Calculated properties

When a (001) slab of stishovite (SiO₂) [P4₂/mnm] (4.0 Å slab) is calculated with HSE06@PBE, the electron affinity χ is 4.59 eV. In experiments on SiO2 (amorphous), the electron affinity is 0.9 eV (298 K).
When B₄N₂AsP [P1] is calculated with LDA, the near-Fermi-level density of states (DOS, window half-width ≈ 0.4 eV) is 0.137 states/eV per atom.
We ran PBE on Li_Ag (next to 4 Br and 2 Cl) in Ag₄Br₃Cl [Pm3̄m] (1 in every 16 substituted) and found that its lattice constant a is 5.776 Å, its average distance from the dopant site to its 6 nearest neighbors is 2.807 Å and its change in average atomic volume is -0.490 %.
We ran PBE on the (0001) surface of trigonal Te [P3121] (15.9 Å film) and found that its work function φ is 4.74 eV. When Te (A8, P3121) is measured, the work function is 4.73 eV (thermionic).
We ran PBEsol on a two-dimensional (2D) nanosheet of BiSbS₂Te and found that its electron affinity χ is 4.88 eV.
We ran PBE0 on a two-dimensional (2D) nanosheet of CdMgCl₄ [C2/m] (5 monolayers) and found that its computed direct gap Eg,dir is 6.127 eV.
We ran PBEsol on rock-salt PbSe and found that its polycrystalline P-wave velocity is 3.336 km/s, its transverse acoustic velocity vT in polycrystalline form is 1.877 km/s and its Debye temperature derived from elastic moduli is 203.8 K. Experimentally, it has a longitudinal speed of sound of 3200 m/s (300 K, ultrasonic pulse-echo), a transverse speed of sound of 1760 m/s (NaCl type) and a Debye temperature of 141 K (rock-salt).
We ran PBE on the (100) surface of rutile TiO2 [P42/mnm] (9.2 Å film) and found that its IP is 7.73 eV. In experiments on TiO2 (P42/mnm), the ionisation energy is 8.2 eV ((110) face).
When a Mg₂ZnO₃(010) slab [Immm] (8.5 Å slab) is calculated with PW91 (remark: doubtful: it includes the strain energy of another functional's geometry), the surface energy is 0.72 J/m².
When a SnSiO₄(010) slab [Cmmm] (9.7 Å slab) is calculated with PBE (remark: doubtful: it includes the strain energy of another functional's geometry), the surface energy is 1.14 J/m².
We ran PET-OMat-S (machine-learned potential) on Ag substituting for Ni in FeNi4 [C2/m] (1 in 24) and found that its substitutional energy is 1.16 eV.
When Zn₂In₃GaTe₈ [C2] is calculated with PET-MAD-S 1.6 (machine-learned potential), the average volume per atom is 33.2 Å^3/atom.
When a 4H-Ge(0001) slab (hydrogen-terminated film, 6.6 Å thick) is calculated with PBE, the surface formation energy with respect to the bulk and H₂ molecules is 0.276 J/m².
When Pt₂Ni₃ [C2/m] is calculated with PBEsol, the net magnetization is 0.58 Bohr magnetons per atom.
When Sb substituting for Sn (next to 6 S) in Sn2S3Se [R-3m] (25% Sb) is calculated with r2SCAN, the lattice constant a is 7.512 Å, the c-axis lattice parameter is 18.21 Å, the average distance from the dopant site to its 6 nearest neighbors is 2.645 Å and the change in average atomic volume is 0.613 %.
We ran PBEsol on SrAl₄ [I4/mmm] and found that its near-Fermi-level density of states (DOS, window half-width ≈ 0.4 eV) is 0.290 states/eV per atom.